Calculated properties

Task: estimate the r2SCAN+D3(BJ) result for an ultrathin sheet of MoWO₄ [Cm, monoclinic] (layer number N = 1).
Answer: ionization potential 6.7 eV

Q: What does DFT-PBE give for the (010) facet of TiHfO₄ [Pc, monoclinic] (film thickness 14.7 Å)?
A: The ionization potential is 7.3 eV.

Task: estimate the r2SCAN+D3(BJ) result for an ultrathin sheet of SiH [P3̄m1, trigonal] (3 layers thick).
Answer: ionization potential 5.3 eV

Task: estimate the PBE+D4 result for the (100) facet of In₅As₃Sb₂ [I4̄m2, tetragonal] (film thickness 4.4 Å).
Answer: ionization potential 4.7 eV

Q: What does DFT-PBE give for a film with its surfaces parallel to the (112̄0) planes of ZnMgO₂ (approximately 8 Å thick, {110} in cubic notation, with mercury replacing the outermost zinc)?
A: The ionization potential is 4.9 eV.

Q: What does DFT-PBEsol give for a film with its surfaces parallel to the (112̄0) planes of AlBN₂ (film thickness ~7 Å, plane indexed on the ordered lattice, Sc replacing the outermost Al atoms)?
A: The ionization potential is 3.3 eV.

Q: What does PBE+D3 give for the (101̄0) facet of wurtzite ZnO (film thickness 8.4 Å)?
A: The ionization potential is 5.9 eV.
When the (10-10) surface of ZnO (P63mc) is measured, the ionisation energy is 7.82 eV ((10-10) face).

Task: estimate the WC result for the (110) facet of rock-salt CsCl [Fm3̄m, cubic] (film thickness 17.5 Å).
Answer: ionization potential 5.2 eV
Experiment gives CsCl (Pm-3m) an ionisation energy of 7.71 eV (photoelectric threshold).

Q: What does DFT-r2SCAN give for the (101̄0) facet of InAlO₃ [P6₃/mmc, hexagonal] (film thickness 5.6 Å)?
A: The ionization potential is 6.2 eV.

Q: What does r2SCAN+rVV10 give for an ultrathin sheet of BiScSb₂Te₆ [Cm, monoclinic] (2 layers thick) (remark: doubtful)?
A: The ionization potential is 5.7 eV.

Q: What does HSE06@PBE give for an ultrathin sheet of Cd₂AsPSe₆ [R3, rhombohedral] (4 layers thick)?
A: The ionization potential is 6.4 eV.

Task: estimate the DFT-r2SCAN result for the (0001) facet of α-quartz SiO₂ [P3₂21, trigonal] (film thickness 18.4 Å).
Answer: ionization potential 8.8 eV
In the lab, SiO2 (amorphous) shows an ionisation energy of 9.4 eV.